Computed values

Q: What does PET-MAD-S 1.6 (machine-learned potential) give for hexagonal-diamond Ge [P63/mmc] (-0.5% uniaxial strain along [11-20]) (remark: without LO-TO splitting)?
A: The highest phonon wavenumber at q = 0 (without LO–TO splitting) is 291 cm^-1.
As measured, unstrained Ge (4-layer polytype, P63/mmc) has a highest zone-centre phonon of 299 cm⁻¹ (powder, Raman).

Task: estimate the DFT-PBE result for InGa$_2$AlO$_6$ [Cm] (biaxially strained by +2% in the (010) plane).
Answer: electron band mass 0.24 m_0

Task: estimate the PET-OMat-S (machine-learned potential) result for K2As2SnS6 [P-3] (+1.5% uniaxial strain along [11-20]).
Answer: energy difference ΔE with respect to the unstrained lattice 0.995 meV atom⁻¹ and uniaxial normal stress (compression negative) 0.795 GPa

Task: estimate the DFT-PBE result for MgCu$_2$Te$_2$ [P$\bar{4}$m2].
Answer: density ρ 5.527 g/cm^3, mean NN distance 2.707 angstrom, length of lattice vector a 4.626 angstrom, lattice parameter c 5.709 angstrom and average of the 6 shortest interatomic distances from the Te site 2.742 angstrom

Task: estimate the DFT-PBEsol result for W$_3$MoGe$_3$Si$_5$ [P4mm] (biaxially strained by +1.2% in the (001) plane).
Answer: strain along the (001) plane normal -0.495 %

Task: estimate the DFT-PBE result for Ba$_3$ZrTi$_2$O$_9$ [Pmm2] (at a pressure of 16 GPa) (remark: doubtful).
Answer: hole effective mass (harmonic mean over directions) 1.188 m_0

Task: estimate the HSEsol result for InGa$_3$As$_4$ [P$\bar{4}$3m].
Answer: theoretical band gap 0.56 eV
Experiment gives In0.25Ga0.75As (alloy, F-43m) a band gap of 1.18 eV (film, strained on GaAs, optical measurement).

Task: estimate the DFT-PBEsol result for delafossite copper indium oxide (biaxially strained by -1% in the (0001) plane).
Answer: length of lattice vector a 3.277 angstrom, lattice parameter c 17.42 angstrom, density ρ 6.468 g/cm^3, mean NN distance 1.914 angstrom, shortest In–neighbor distance in the first coordination shell 2.177 angstrom and distance from indium to the furthest atom in its first coordination sphere 2.177 angstrom
Measurements on unstrained CuInO2 (3-layer polytype, R-3m) find a = 3.29, c = 17.39 Å (powder).

Task: estimate the PBE0@PBE result for a sheet of InGaS2 (+0.5% uniaxial strain along a shortest lattice vector).
Answer: theoretical minimum direct energy gap 3.449 eV

Q: What does PET-MAD-S 1.6 (machine-learned potential) give for Ta3Al5 [Pmmm]?
A: The volume is 16.0 Å3/atom.

Task: estimate the DFT-PBEsol result for Ba$_2$OsH$_6$ [Fm$\bar{3}$m].
Answer: density ρ 6.109 g/cm^3, mean NN distance 1.980 angstrom, length of lattice vector a 8.000 angstrom and average of the 12 shortest interatomic distances from the Ba site 2.841 angstrom

Q: What does PBE+D3(BJ) give for La$_2$Cl$_3$I$_3$ [Amm2] (-1.5% strain applied along the [100] axis)?
A: The theoretical band gap is 1.84 eV.

Q: What does DFT-PBE give for Zn$_6$Cu$_2$CO [P4/mmm]?
A: The mean NN distance is 2.188 angstrom, the length of lattice vector a is 4.063 angstrom and the average of the 2 shortest interatomic distances from the Zn site is 2.065 angstrom.

Q: What does DFT-PBEsol give for CPb$_3$ [P$\bar{4}$m2] (biaxially strained by +2% in the (001) plane) (remark: doubtful)?
A: The energy difference ΔE with respect to the unstrained lattice is 4.105 meV atom⁻¹.

Q: What does HSE03 give for a 2D sheet of SnZrS$_2$Se$_2$?
A: The valence band maximum below the vacuum level is 6.37 eV.

Q: What does CHGNet 0.3.0 (machine-learned potential) give for AlN [Fm-3m] (-4.5% biaxial strain in the (110) plane) (remark: without LO-TO splitting)?
A: The highest phonon wavenumber at q = 0 (without LO–TO splitting) is 588 cm^-1.
Experiment gives AlN (F-43m) a highest zone-centre phonon of 646 cm⁻¹ (film, infrared spectroscopic ellipsometry).